TASK gives CrGe2 (P6222) (remark: doubtful) a mean electron mass of 1.20 electron masses.

PET-MAD-S 1.6 (machine-learned potential) predicts that Ge3S2Te (P-3m1) (remark: without LO-TO splitting) has a top optical phonon of 227 cm⁻¹.

TASK gives Hf5Ga2C3 (R-3m) (at 4 GPa) a density of states within about 0.2 eV of the Fermi level of 0.198 states/eV per atom.

PET-OMAD-S (machine-learned potential) predicts that ScAgSn2 (P4/mmm) has a lowest optical phonon at the zone centre (negative if imaginary) of 79.79 cm⁻¹.

BEEF-vdW gives ordered CdS0.25Se0.5Te0.25 (P4/mmm) an energy of formation of -0.43 eV per atom.

GGA-PBEsol gives NaBiHf2O6 (R3) (+3% uniaxial strain along [11-20]) (remark: without LO-TO splitting) a top optical phonon of 775 cm⁻¹.

GGA-PBEsol predicts that Bi2InTeSe3Cl (Cm) has a transverse speed of sound in a polycrystal of 1.409 km/s and an elastic Debye temperature of 154.8 K.

GGA-PBEsol predicts that Mg2Zn2SO3 (Cm) has a volume of 13.6 Å³ per atom.

HSE gives FeCuN (P4/nmm) (at p = 8 GPa) (remark: without LO-TO splitting) a top optical phonon of 575 cm⁻¹.

DFT-LDA predicts that Nb3B4 (Immm) (strained +1.5% in shear between [010] and [001]) has a calculated band gap of 0.00 eV. As measured, unstrained Nb3B4 (Immm) has a band gap of 0 eV (metallic, no gap).

r²SCAN predicts that MnPt5 (Cmmm) (+2% biaxial strain in the (010) plane, other dimensions held) has a net moment of 0.88 μB per atom.

GGA-PBEsol predicts that CaLaPd (I4mm) has an elastic constant C13 of 21.55 GPa, an elastic constant C33 of 45.08 GPa, an elastic constant C44 of 14.43 GPa, a Drude plasma energy (mean over directions) of 3.469 eV, a Drude plasma energy (in the basal plane) of 3.608 eV and a Drude plasma energy (along c) of 3.174 eV.

SCAN gives Pb5SSe2Te2 (I4mm) (remark: doubtful: it includes the strain energy of another functional's geometry) an energy of formation of -0.49 eV per atom.

M06-SX gives wurtzite ZnS (P63mc) (under uniaxial strain of +2.4% in the [11-20] direction, other dimensions fixed) a calculated smallest direct gap of 3.436 eV. Experimentally, unstrained ZnS (2H, P63mc) has a band gap of 3.91 eV (2 K, gap at Gamma).

BEEF-vdW gives NbPt (P4/mmm) a bulk modulus of 221 GPa.

HSE gives NaSbTi2O6 (C2/m) a calculated band gap of 3.05 eV.

GGA-PBEsol predicts that MgLaZnIn (F-43m) has a bulk modulus of 55 GPa.

mBEEF gives LaInGe (C2/m) (remark: doubtful: it includes the strain energy of another functional's geometry) an energy of formation of -0.65 eV per atom.

GFN1-xTB (tight binding) predicts that CuAu-ordered GaAlAs2 (P-4m2) (-2.25% biaxial strain in the (100) plane) has a volume of 22.2 Å³ per atom.

PET-OMAD-S (machine-learned potential) gives ordered Ga0.375Al0.625Sb (R3m) an energy of formation of -0.12 eV per atom.

r²SCAN gives PdSe2F (C2221) a longest distance from Se to its first shell of neighbours of 2.829 Å.

GGA-PBEsol predicts that FeGe (Pm-3m) has a volume of 11.6 Å³ per atom. In experiments on FeGe (P213), the volume is 12.89 Å³/atom (diffraction).

MS-PBEl predicts that MnTe (F-43m) has a largest spin moment on one atom of 4.489 μB. As measured, MnTe (NiAs type, P63/mmc) has an ordered moment of 5 μB (for Mn).

PET-MAD-S 1.6 (machine-learned potential) gives wurtzite AlN (P63mc) a volume of 10.4 Å³ per atom. In the lab, AlN (P63mc) shows a volume of 10.43 Å³/atom (diffraction).

PBEsol+D3 predicts that CaClI (C2/m) (at p = 0.5 GPa) has a volume of 31.5 Å³ per atom.

MACE-MPA-0 (machine-learned potential) gives LaWO4 (Cmmm) a bulk modulus of 148 GPa.

HSE predicts that Cd2Si2BiAs3 (C2) has a volume of 26.1 Å³ per atom.

EAM (force field) predicts that MoCo3Al2 (P4/mmm) (remark: doubtful: it relaxed to a cell whose proportions differ from the given one's by over 8%) has a highest zone-centre vibration of the computed cell of 309.3 cm⁻¹.

GGA-PBEsol predicts that ScF3 (R-3c) has a density of 2.605 g/cm³, a mean distance to the nearest neighbour of 2.013 Å, a lattice constant a of 5.681 Å, a lattice constant c of 13.95 Å and a mean distance from Sc to its 6 nearest neighbours of 2.013 Å. When it is measured, the density is 2.62 g/cm³.

BEEF-vdW gives ordered K2Sn0.5Ge0.5SeTe (Pm) a hole mass (harmonic mean over directions) of 0.559 m_e and an energy of mixing from K2SnSeTe and K2GeSeTe in the P21/m structure of -0.186 meV/atom.

GGA-PBEsol predicts that Nb3C2 (R-3c) has a lowest optical phonon at the zone centre (negative if imaginary) of 159.2 cm⁻¹, a resistivity from phonons at 300 K (in the basal plane) of 62.43 μΩ cm, a resistivity from phonons at 300 K (along c) of 25.21 μΩ cm, an electron-phonon coupling constant λ of 0.668 and an electrons' mean free path at 300 K of 3.141 nm.

GGA-PBEsol predicts that ordered Ba0.5Sr0.5Te (P4/mmm) (under uniaxial strain of +2% in the [001] direction, other dimensions fixed) has an energy relative to the unstrained cell of 3.555 meV/atom and a uniaxial stress, positive in tension of 1.442 GPa.